Simulation summary

- ordered AlP0.5As0.5 [P-4m2, #115]: PET-OMAD-S+D3(BJ) (machine-learned potential) elastic modulus C44 50.68 GPa, ν_VRH 0.293, empirically estimated Vickers hardness 5.763 GPa, polycrystalline P-wave velocity 6.436 km/s, transverse acoustic velocity vT in polycrystalline form 3.480 km/s, elastic Debye temperature θD 418.8 K
- Ru4CuAl5 [P-6m2, #187]: MACE-MPA-0 (machine-learned potential) elastic modulus C44 85.27 GPa
- Ge3SSe2 [P-3m1]: DFT (PBE) elastic modulus C44 61.63 GPa, ν_VRH 0.202, polycrystalline P-wave velocity 4.820 km/s, transverse acoustic velocity vT in polycrystalline form 2.944 km/s, elastic Debye temperature θD 346.6 K
- Cd6Se5Te [R3, #146]: MACE-MPA-0 (machine-learned potential) elastic modulus C44 11.35 GPa
- Nb4BPTe2 [P-3m1, #164]: SevenNet-l3i5 (machine-learned potential) elastic modulus C44 45.12 GPa
- RuAl2 [I4/mmm, #139]: DFT (PBEsol) elastic modulus C44 172.8 GPa, ν_VRH 0.213, polycrystalline P-wave velocity 7.449 km/s, transverse acoustic velocity vT in polycrystalline form 4.499 km/s, elastic Debye temperature θD 619.1 K [measured: RuAl2 (orthorhombic TiSi2 type, Fddd): Debye temperature 520 K (ceramic, from elastic constants, ultrasonic pulse echo)]
- YSc2InN4 [R-3m, #166]: MACE-MPA-0 (machine-learned potential) elastic modulus C44 94.20 GPa, ν_VRH 0.247, polycrystalline P-wave velocity 7.461 km/s, transverse acoustic velocity vT in polycrystalline form 4.326 km/s, elastic Debye temperature θD 612.0 K
- Ca4AlBi [P4mm, #99]: PET-MAD-S 1.6 (machine-learned potential) elastic modulus C44 20.85 GPa, ν_VRH 0.260, polycrystalline P-wave velocity 3.948 km/s, transverse acoustic velocity vT in polycrystalline form 2.247 km/s, elastic Debye temperature θD 231.5 K
- ordered Sn0.125Si0.875 [P-4m2, #115]: GFN1-xTB (tight binding) elastic modulus C44 44.80 GPa, ν_VRH 0.295, empirically estimated Vickers hardness 5.831 GPa, polycrystalline P-wave velocity 6.838 km/s, transverse acoustic velocity vT in polycrystalline form 3.687 km/s, elastic Debye temperature θD 430.6 K
- ZrTi2Ta2N5 [R3m, #160]: PET-MAD-S 1.6 (machine-learned potential) elastic modulus C44 174.5 GPa, ν_VRH 0.285, polycrystalline P-wave velocity 6.404 km/s, transverse acoustic velocity vT in polycrystalline form 3.513 km/s, elastic Debye temperature θD 531.8 K
- Sr2TiCrO6 [P4/mmm, #123]: MACE-MPA-0 (machine-learned potential) elastic modulus C44 91.71 GPa
- ordered Ge2.5Sn0.5N4 [I-4, #82]: PET-OMat-S (machine-learned potential) elastic modulus C44 115.7 GPa, ν_VRH 0.287, empirically estimated Vickers hardness 12.28 GPa, polycrystalline P-wave velocity 6.887 km/s, transverse acoustic velocity vT in polycrystalline form 3.767 km/s, elastic Debye temperature θD 541.9 K